DFT results

crystal	symmetry	system	method	result	experimental value
NbTi2SSe5	P3m1	+1% biaxial strain in the (0001) plane	DFT-HSE06	density of states within about 0.2 eV of the Fermi energy 0.292 states/eV per atom	-
AlB2-type B<sub>2</sub>Cr	-	-	TM	density of states within about 0.2 eV of the Fermi energy 0.649 states/eV per atom; average electron speed at the Fermi level 3.137 10⁵ m/s; spin polarisation near the Fermi level 49.29 %; highest spin moment of any atom 1.530 μ_B	ordered moment 0.5 μB (hexagonal C32 (AlB2-type), single crystal, for Cr, neutron scattering)
BaNiPb3	I4mm	-	TM	density of states within about 0.2 eV of the Fermi energy 0.402 states/eV per atom	-
As<sub>2</sub>La<sub>2</sub>O<sub>2</sub>TiZn	P-4m2	+1.5% [100] uniaxial strain, lateral dimensions fixed	DFT-r2SCAN	density of states within about 0.2 eV of the Fermi energy 0.495 states/eV per atom; E<sub>strained</sub> − E<sub>unstrained</sub> 2.177 meV/atom; σ (uniaxial, tension positive) 2.327 GPa	-